Calculated properties

formula & space group & system & measured & theory & calculated VBM–CBM gap [eV] \\
\hline
MgCuAs(001) surface & P4/nmm, #129 & 19.0 Å film & - & LDA & 0.00 \\
CoNiCu & - & (100) film, about 12 Å thick ({0001} on the underlying hexagonal axes), with Ru for the outermost Co & - & PBEsol & 0.00 \\
α-PtO2 & P-3m1 & sheet, 5 layers & PtO2 (P-3m1): band gap 1.8 eV (nanostructure, quoted from Jin et al.) & LDA & 1.27 \\
InScAl₂O₆ & P2₁/c, #14 & - & - & r2SCAN & 2.78 \\
SiO2 & C2221 & (110) surface, 8.8 Å film & bulk SiO2 (amorphous, fused silica): band gap 8.9 eV & PBEsol & 2.79 \\
ordered Si₀.₁₂₅Ge₀.₈₇₅ & P4̄3m, #215 & - & - & LDA & 0.19 \\
Y₃CdAlS₇ & P6₃, #173 & - & - & LDA & 2.05 \\
BiSb₃Se₂Te₄ & Pm, #6 & 2D slab, 2 layers & - & HSE06@PBE & 0.67 \\